| formula | symmetry | system | functional | remark | result | experiment |
|---|---|---|---|---|---|---|
| zinc-blende BePo | F-43m | neutral Po interstitial, 32-atom cell, Po-rich | r2SCAN meta-GGA | - | formation energy E$_f$ 6.72 eV | - |
| orthorhombic AuRhGeS$_4$ | Imma | - | DFT (PBEsol) | - | ΔE$_f$ -0.42 eV/atom | - |
| Sr$_2$Pd$_2$Ga | - | (100)-cut slab, slab thickness of about 10 Å, indexed in the ordered cell, Sr atoms nearest the surface replaced with Ba | HSE06 hybrid DFT | - | WF 2.22 eV | - |
| A15 Nb$_3$Sn | Pm$\bar{3}$n | point defect W$_\text{Sn}$, substituted fraction x = 1/8 | r2SCAN meta-GGA | - | unit-cell parameter a 5.290 Å; mean dopant–neighbour distance over the 12 closest atoms 2.908 Å; lattice volume change on a per-atom basis -0.797 % | - |
| HfSn2S6 | P-31m | sheet, 2 layers | r2SCAN+D3(BJ) | - | ionization energy 7.15 eV | - |
| monoclinic Bi$_3$InSe$_6$ | Cm | point defect Hf$_\text{Bi}$ (site 1 of 3), substituted fraction x = 1/9 | r2SCAN+D3(BJ) | - | calculated width of the largest electronic gap close to E$_F$ 0.688 eV; calculated E$_{gap}$ (HOMO-LUMO) 0.000 eV | Bi1.5In0.5Se3 (alloy, R-3m): band gap 0.6 eV (film, optical) |
| monoclinic Fe$_6$PtNi$_2$ | C2/m | point defect Ag$_\text{Pt}$, substituted fraction x = 1/4 | DFT (PBEsol) | - | unit-cell parameter a 11.21 Å; b-axis length 3.556 Å; c lattice constant 5.575 Å; mean dopant–neighbour distance over the 12 closest atoms 2.581 Å; lattice volume change on a per-atom basis 0.213 % | - |
| orthorhombic MgCuHfO$_4$ | Imma | - | MACE-MPA-0 (machine-learned potential) | - | ΔE$_f$ -2.45 eV/atom | - |
| tetragonal TiRh$_2$Sn | I4/mmm | neutral point defect Va$_\text{Rh}$, supercell size: 32 atoms, reference: pure elements | r2SCAN+SOC | - | formation energy E$_f$ 1.62 eV | - |
| Ag3PTe4 | Pmn21 | (100) surface, 4.3 Å film | HSE06 hybrid DFT | - | surface formation energy 0.30 J m⁻² | - |
| rhombohedral Rb$_2$CdSe$_2$O$_6$ | R$\bar{3}$m | point defect Bi$_\text{Se}$, substituted fraction x = 1/6 | B3LYP | - | calculated width of the largest electronic gap close to E$_F$ 3.401 eV; calculated E$_{gap}$ (HOMO-LUMO) 1.919 eV; total spin moment m$_s$ of the cell 1 Bohr magnetons; largest local spin magnetic moment μ$_{spin}$ 0.244 Bohr magnetons | undoped Rb2CdSe2O6 (R-3m): band gap 4.75 eV (powder, UV-vis diffuse reflectance) |
| tetragonal ZrSiO$_4$ | I4$_1$/amd | point defect Rh$_\text{Zr}$, substituted fraction x = 1/6 | DFT-LDA | doubtful: the moment doesn't fit the electron count, so bands are partly filled on this k-mesh | total spin moment m$_s$ of the cell 3.224 Bohr magnetons; largest local spin magnetic moment μ$_{spin}$ 1.938 Bohr magnetons | - |
| tetragonal Au$_4$Ag$_3$Al | P4/mmm | neutral point defect Va$_\text{Al}$, 32-site supercell | r2SCAN+D4 | - | electronic density of states near the Fermi level (within about 0.4 eV) 0.264 states/eV per atom | - |
| rhombohedral KLiNb$_2$O$_6$ | R3 | - | DFT (PBEsol) | - | total (electronic + ionic) dielectric constant 15.3 | - |
| theta-Al$_2$O$_3$ | - | point defect Re$_\text{Al}$ (4-fold site), 6.25% Re doping | r2SCAN meta-GGA | - | total spin moment m$_s$ of the cell 2 Bohr magnetons; largest local spin magnetic moment μ$_{spin}$ 1.080 Bohr magnetons | - |
| tetragonal CaPtSiGe$_2$ | I4mm | (100) slab, 8.7-Å-thick slab | HSE06 hybrid DFT | doubtful: it includes the strain energy of another functional's geometry | surface formation energy 0.82 J m⁻² | - |
| tetragonal Sc$_4$TiIr$_5$ | P4/mmm | - | r2SCAN meta-GGA | doubtful | electronic density of states near the Fermi level (within about 0.2 eV) 0.405 states/eV per atom | - |
| orthorhombic CdS | Pmmn | (010) slab, 19.1-Å-thick slab | HSE06 hybrid DFT | - | surface formation energy 0.26 J m⁻² | - |
| cubic MnZnGa$_4$O$_8$ | F$\bar{4}$3m | - | r2SCAN meta-GGA | doubtful | harmonic mean of the directional hole effective masses 3.557 m_e | - |
| monoclinic Zr$_3$TiNi$_4$In$_2$Sb$_2$ | C2 | - | HSE06 hybrid DFT | - | average distance from Ti to its 4 nearest neighbors 2.569 Å; average distance from Zr to its 4 nearest neighbors 2.636 Å | - |
| tetragonal HfZrTi$_2$Pd$_4$Cu$_4$Al$_4$ | I$\bar{4}$2m | - | r2SCAN meta-GGA | - | mass per unit volume 8.003 g/cm^3; mean NN distance 2.653 Å; unit-cell parameter a 6.199 Å; c lattice constant 12.46 Å; average distance from Hf to its 14 nearest neighbors 2.886 Å; average distance from Zr to its 14 nearest neighbors 2.904 Å | - |
| trigonal Cs$_3$Cl$_2$Br | P$\bar{3}$m1 | point defect S$_\text{Br}$, substituted fraction x = 1/4 | r2SCAN meta-GGA | - | unit-cell parameter a 5.003 Å; c lattice constant 12.37 Å; mean dopant–neighbour distance over the 6 closest atoms 3.604 Å; lattice volume change on a per-atom basis -0.394 % | - |
| Rb2PdO2 | Immm | - | DFT (PBEsol) | - | lowest optical phonon frequency at Γ (imaginary shown as negative) 64.65 cm^-1 | - |
| BaMgSnAs2 | Cmc21 | (100) surface, 6.8 Å film | HSE06 hybrid DFT | doubtful: it includes the strain energy of another functional's geometry | surface formation energy 0.59 J m⁻² | - |
| tetragonal ScZr$_2$Ni$_2$ | P4/mbm | (100) slab, 7.3-Å-thick slab | r2SCAN+rVV10 | - | electronic density of states near the Fermi level (within about 0.2 eV) 0.965 states/eV per atom | - |
| hexagonal Zr$_4$GeC$_2$As | P$\bar{6}$m2 | (11$\bar{2}$0) slab, 8.4-Å-thick slab | PET-OMat-S (machine-learned potential) | - | surface formation energy 1.79 J m⁻² | - |
| monoclinic Ti$_2$Te$_3$ | C2/m | (100) slab, 12.0-Å-thick slab | DFT-LDA | - | electronic density of states near the Fermi level (within about 0.2 eV) 0.868 states/eV per atom | - |
| rhombohedral Sc$_6$ReO$_{12}$ | R$\bar{3}$ | neutral point defect Va$_\text{Sc}$, supercell size: 38 atoms, reference: pure elements | rMS-RPBEl | doubtful: it includes the strain energy of another functional's geometry | formation energy E$_f$ 9.58 eV | - |
| tolovkite (IrSbS) | P2$_1$3 | - | DFT (PBEsol) | - | volume per atom 18.2 A^3/atom | IrSbS (Pca21): volume 18.23 Å³/atom (diffraction) |
| hexagonal YCu$_3$Al$_2$ | P6/mmm | neutral point defect Va$_\text{Cu}$, 36-site supercell | DFT (PBEsol) | - | electronic density of states near the Fermi level (within about 0.4 eV) 0.483 states/eV per atom | - |
| monoclinic Ag$_2$PdO$_2$ | C2/m | neutral point defect Va$_\text{Ag}$, 35-site supercell | r2SCAN+D3(BJ) | - | calculated width of the largest electronic gap close to E$_F$ 0.797 eV; calculated E$_{gap}$ (HOMO-LUMO) 0.000 eV | - |
| orthorhombic ZrNiB$_4$ | Cmmm | point defect Pt$_\text{Ni}$, substituted fraction x = 1/4 | r2SCAN meta-GGA | - | electronic density of states near the Fermi level (within about 0.4 eV) 0.283 states/eV per atom | - |